First-principles data

Task: estimate the r2SCAN result for BiVO4 (space group #31).
Answer: E_f -2.0 eV per atom

Task: estimate the rev-vdW-DF2 result for Sn2OF2 (space group #12).
Answer: E_f -2.0 eV per atom

Q: What does PBEsol give for LiPdH (space group P4/mmm)?
A: The E_f is -0.4 eV per atom.

Q: What does HSE06 give for TlCuZrS3 (space group #63)?
A: The E_f is -1.1 eV per atom.

Q: What does r2SCAN give for ZrPH (space group F-43m)?
A: The E_f is -0.5 eV per atom.

Q: What does r2SCAN give for ScNi (space group #63)?
A: The E_f is -0.4 eV per atom.
When ScNi (Pm-3m) is measured, the formation enthalpy is -89.4 kJ/mol (powder, direct synthesis calorimetry).

Task: estimate the PBEsol result for CaNiGeH (space group P4/nmm).
Answer: E_f -0.6 eV per atom

Task: estimate the r2SCAN result for Be4TlAs3 (space group #123).
Answer: E_f -0.1 eV per atom